Crystal & Space group & Case & Theory & Remark & Result & expt. \\
\hline
VOCl & - & nanosheet & DFT (PBE) & - & density of states within about 0.4 eV of the Fermi energy 0.718 states/eV per atom; spin polarization near the Fermi level 99.26 %; largest local magnetic moment (spin contribution) 1.800 μB & - \\
Mo$_{2}$WC$_{3}$ & No. 187 & Cr substitutional on W, 1/4 substitution & DFT-LDA & - & density of states within about 0.4 eV of the Fermi energy 0.219 states/eV per atom & - \\
TiZrHfN$_{3}$ & No. 44 & neutral missing Hf atom, periodic cell with 30 atoms & DFT (r2SCAN) & - & density of states within about 0.4 eV of the Fermi energy 0.272 states/eV per atom & - \\
KLaMoO4 & P4/nmm & Ga substituting for Mo, 1 in 4 & DFT (PBEsol) & - & density of states within about 0.4 eV of the Fermi energy 0.324 states/eV per atom; spin polarization near the Fermi level 52.72 %; net spin magnetic moment per cell 3.737 μB; largest local magnetic moment (spin contribution) 0.539 μB & - \\
Sn2S3Te & P3m1 & - & PBE+D3(BJ) & - & density of states within about 0.4 eV of the Fermi energy 0.254 states/eV per atom & - \\
hexagonal CoBaO$_{3}$ & - & - & DFT-LDA & - & density of states within about 0.4 eV of the Fermi energy 0.467 states/eV per atom; spin polarization near the Fermi level -64.82 %; largest local magnetic moment (spin contribution) 0.784 μB & ordered moment 0.53 μB (hexagonal, chains of face-sharing CoO6 octahedra, for Co, neutron powder diffraction) \\
MoNbSe$_{4}$ & No. 187 & W substitutional on Mo, 1/4 substitution & PBE+D3(BJ) & - & density of states within about 0.4 eV of the Fermi energy 0.396 states/eV per atom & - \\
MoTiSi$_{2}$ & No. 31 & Zr substitutional on Ti, Zr doping level: 25% & DFT (r2SCAN) & - & density of states within about 0.4 eV of the Fermi energy 0.501 states/eV per atom & - \\
Cu2InAl3 & Fmm2 & neutral In-on-Al antisite (7-fold site), 36-atom cell & DFT (PBE) & - & density of states within about 0.4 eV of the Fermi energy 0.336 states/eV per atom & - \\
Mo$_{3}$ZrTe$_{8}$ & No. 6 & Bi substitutional on Te (site 3 of 8), 1/16 substitution & DFT-LDA & - & density of states within about 0.4 eV of the Fermi energy 0.520 states/eV per atom & - \\
CaF2-type CoSi$_{2}$ & - & Al substitutional on Si, 1/16 substitution & DFT (PBEsol) & - & density of states within about 0.4 eV of the Fermi energy 0.392 states/eV per atom & - \\
Co$_{6}$MoTi & No. 187 & - & DFT (PBEsol) & - & density of states within about 0.4 eV of the Fermi energy 1.110 states/eV per atom & - \\
WNbS$_{4}$ & No. 187 & neutral Nb antisite on the W site, periodic cell with 24 atoms & DFT-LDA & doubtful & density of states within about 0.4 eV of the Fermi energy 0.480 states/eV per atom & - \\
TeS$_{3}$ & No. 229 & P substitutional on Te, 1/8 substitution & rSCAN & - & density of states within about 0.4 eV of the Fermi energy 0.523 states/eV per atom & - \\
ordered Si$_{3.5}$Ge$_{1.5}$C$_{2}$ & No. 160 & P substitutional on C (site 4 of 4), P doping level: 25% & DFT (PBE) & - & density of states within about 0.4 eV of the Fermi energy 0.273 states/eV per atom & - \\
TiZr$_{2}$HfN$_{2}$ & No. 38 & - & DFT (PBEsol) & - & density of states within about 0.4 eV of the Fermi energy 0.512 states/eV per atom & - \\
CuAl6 & C2/m & neutral Cu-on-Al antisite (site 3 of 3), 35-atom cell & DFT (PBE) & - & density of states within about 0.4 eV of the Fermi energy 0.392 states/eV per atom & - \\
Al$_{3}$CuPt & No. 156 & - & optB88-vdW & - & density of states within about 0.4 eV of the Fermi energy 0.213 states/eV per atom & - \\
In3PSb2 & P3m1 & Pb substituting for In (next to 4 Sb), 1 in 12 & r2SCAN+rVV10+SOC & - & density of states within about 0.4 eV of the Fermi energy 0.128 states/eV per atom & - \\
In$_{4}$PAs$_{2}$Sb & No. 65 & neutral interstitial P, periodic cell with 32 atoms & DFT (PBE) & - & density of states within about 0.4 eV of the Fermi energy 0.395 states/eV per atom & - \\
β-Sn & - & (001) surface plane, thickness t = 11.3 Å & DFT (PBEsol) & - & density of states within about 0.4 eV of the Fermi energy 0.508 states/eV per atom & - \\
In$_{3}$NPAs & No. 156 & O substitutional on N, 1/4 substitution & rSCAN & - & density of states within about 0.4 eV of the Fermi energy 0.095 states/eV per atom & - \\
Mg4GaBi & R-3m & Ag substituting for Mg (10-fold site), 1 in 16 & DFT (PBEsol) & - & density of states within about 0.4 eV of the Fermi energy 0.182 states/eV per atom & - \\
cubic Ti$_{2}$C & - & - & DFT (PBEsol) & - & density of states within about 0.4 eV of the Fermi energy 0.520 states/eV per atom & - \\
Fe2CoNiB4 & Pm & - & DFT (PBEsol) & - & density of states within about 0.4 eV of the Fermi energy 0.564 states/eV per atom; spin polarization near the Fermi level -39.57 %; largest local magnetic moment (spin contribution) 0.709 μB & - \\
Al$_{5}$AgTa$_{2}$ & No. 123 & Hg substitutional on Al (next to 2 Ag, 6 Al and 4 Ta), 1/20 substitution & DFT (PBEsol) & - & density of states within about 0.4 eV of the Fermi energy 0.550 states/eV per atom & - \\
Ti$_{7}$CN$_{6}$ & No. 166 & Zr substitutional on Ti (site 2 of 4), Zr doping level: 14.3% & DFT (r2SCAN) & - & density of states within about 0.4 eV of the Fermi energy 0.380 states/eV per atom & - \\
GaInPSb & No. 156 & with +2% equibiaxial strain parallel to (0001) in the ordered crystal's frame & DFT (PBEsol) & - & density of states within about 0.4 eV of the Fermi energy 0.157 states/eV per atom & - \\
Al$_{6}$CuPt$_{2}$ & No. 164 & - & DFT (PBEsol) & - & density of states within about 0.4 eV of the Fermi energy 0.333 states/eV per atom & - \\
α-CrSr$_{2}$O$_{4}$ & No. 139 & Al substitutional on Cr, 1/5 substitution & DFT (r2SCAN) & - & density of states within about 0.4 eV of the Fermi energy 0.316 states/eV per atom; spin polarization near the Fermi level 99.94 %; net spin magnetic moment per cell 7 μB; largest local magnetic moment (spin contribution) 1.473 μB & - \\
La2CuO4 & Fmmm & - & WC & - & density of states within about 0.4 eV of the Fermi energy 0.180 states/eV per atom & - \\
Hf$_{3}$CN$_{2}$ & No. 10 & O substitutional on N (site 1 of 3), 1/8 substitution & DFT (PBEsol) & - & density of states within about 0.4 eV of the Fermi energy 0.266 states/eV per atom & - \\